According to HSE06, the zinc blende SiGe(1 1 0) surface (hydrogen-terminated film, 11.9 Å thick) has an ionization potential of 4.92 eV.

At the WC level, Mo₅Ti in P4/mmm shows a density of states within about 0.4 eV of the Fermi level of 0.637 states/eV per atom.

According to r2SCAN, oxygen on the carbon site (next to 2 Hf, 2 Nb and 2 Ta) in Nb₂TaHfC₄ in Cmmm (x_O = 25%) has a density of states within about 0.4 eV of the Fermi level of 0.269 states/eV per atom.

According to r2SCAN, niobium on the tungsten site (next to 2 Mo and 6 W) in Mo₂W₃ in Fmmm (x_Nb = 16.7%) has a lattice constant a of 3.172 Å, a lattice constant b of 4.491 Å, a lattice constant c of 22.44 Å, a mean distance from the doped site to its 8 nearest neighbours of 2.766 Å and a change in volume per atom of 1.148 %.

At the r2SCAN+D3(BJ) level, phosphorus on the sulfur site (site 3 of 7) in Sn₄S₇Se in P3m1 (1 of 21 replaced) shows a net spin moment of the cell of 1 μB and a largest spin moment on one atom of 0.303 μB.

According to LDA, arsenic on the selenium site (next to 6 Sb) in GeSb₂Se₄ in R3m (1 of 16 replaced) (remark: doubtful: it includes the strain energy of another functional's geometry) has a substitution energy of 0.80 eV.

At the r2SCAN level, rock salt CsCl shows a volume of 43.0 Å³ per atom. As measured, it has a volume of 43.24 Å³/atom (diffraction).

According to mBJ, HfZrPb₂O₆ in I4/m has a mean electron mass of 0.37 electron masses.

At the r2SCAN+SOC level, a neutral Pt-on-W antisite in WPt2 in Immm (27-atom cell) shows a density of states within about 0.4 eV of the Fermi level of 0.582 states/eV per atom.

At the HSE06 level, the ZnCdMg₂O₄(0 1 0) surface in Cm (5.1 Å thick film) shows an electron affinity of 3.41 eV.

According to r2SCAN+D3(BJ)-ATM, hexagonal ReB₂ (remark: doubtful: it includes the strain energy of another functional's geometry) has an energy of formation of -0.46 eV per atom.

According to MACE-MPA-0 (machine-learned potential), Al₂NiPt in Pmmm has a volume of 13.3 Å³ per atom.

According to WC, CrAuS₂ in R3̄m has a largest spin moment on one atom of 2.754 μB.

At the LDA level, the zinc blende InP(1 1 0) surface in F4̄3m (8.4 Å thick film) (remark: doubtful: it includes the strain energy of another functional's geometry) shows a surface energy of 0.76 J/m². When it is measured, the surface energy is 0.86 J/m² ((110) face, fracture surface energy).

At the PBEsol level, neutral iron on the arsenic site in Fe₂Li₂PAs in P4mm (24-site supercell) shows a density of states within about 0.4 eV of the Fermi level of 0.638 states/eV per atom, a spin polarisation near the Fermi level of -8.63 %, a net spin moment of the cell of 5.873 μB and a largest spin moment on one atom of 2.453 μB.

At the PBE level, VTiO₄ in Cmmm shows a net moment of 0.17 μB per atom.

According to SevenNet-l3i5 (machine-learned potential), TiGe₂O₆ in C2 has a shear modulus (Hill average) of 17.93 GPa, a Young's modulus (Hill average) of 42.16 GPa, a highest zone-centre vibration of the computed cell of 938.7 cm⁻¹, an energy of mixing from GeO2 and TiO2 in the P3221 structure of -6.736 meV/atom, a Poisson's ratio (Hill average) of 0.176 and a longitudinal speed of sound in a polycrystal of 3.738 km/s.

At the PW91 level, pyrite-type TiO2 in Pa-3 shows a calculated band gap of 1.43 eV. When TiO2 (phase not stated) is measured, the band gap is 3.1 eV (approximate).

At the PBEsol level, TiSiC₂ in P3m1 shows a calculated widest gap near the Fermi level of 1.038 eV and a calculated gap between filled and empty levels of 1.038 eV.

According to r2SCAN+SOC, yttrium on the hafnium site in NbHfC₂ in P4/mmm (1 of 8 replaced) has a density of states within about 0.4 eV of the Fermi level of 0.255 states/eV per atom.

At the HSE06@PBE level, a 2D sheet of Sn₂PbO₃ in P2₁/m (N = 2 layers) shows an electron affinity of 2.87 eV.

According to r2SCAN, the MoW₃Si₈(0 1 0) surface in Cmmm (7.8 Å thick film) has a work function of 4.59 eV.

According to PET-OMat-S (machine-learned potential), aluminum on the tin site (next to 4 S and 2 Te) in Sn₂S₃Te in Ima2 (1 of 8 replaced) has a substitution energy of -1.01 eV.

According to PBEsol, nitrogen on the carbon site (site 1 of 2) in MoHfC in P31m (1 of 9 replaced) has a lattice constant a of 5.368 Å, a lattice constant c of 4.928 Å, a mean distance from the doped site to its 6 nearest neighbours of 2.159 Å and a change in volume per atom of -0.423 %.

At the r2SCAN+D3(BJ) level, BiSbSeS₂ in R3m (remark: doubtful: it includes the strain energy of another functional's geometry) shows an energy of mixing from BiSbS3 and BiSbSe3 in the R3m structure of -11.28 meV/atom.

At the PBE+D3(BJ) level, PdPtS₄ in P2/m shows a volume of 16.8 Å³ per atom.

According to rev-vdW-DF2, a 2D sheet of alpha-PbO (N = 4 layers) has an electron affinity of 2.85 eV.

At the r2SCAN level, the SnSiO₄(1 0 0) surface in P4̄2₁m (4.5 Å thick film) shows a surface energy of 0.54 J/m².

At the PBEsol level, the Al₂CaSi₂(112̄0) surface in P3̄m1 (4.1 Å thick film) shows a mean distance to the nearest neighbour of 2.557 Å, a distance between the film's outermost nuclei of 2.432 Å and a shortest distance between two atoms of 2.459 Å.

According to PBEsol, the W₃Ge₂Si₄(1 0 0) surface in C2/m (6.0 Å thick film) has a calculated band gap of 0.00 eV.

At the HSEsol level, a (001) film of ScN (about 9 Å thick, with Y for the outermost Sc) shows an electron affinity of 1.85 eV.

According to PBE, the NbTaN(1 0 0) surface in P4/nmm (7.8 Å thick film) has a work function of 3.68 eV.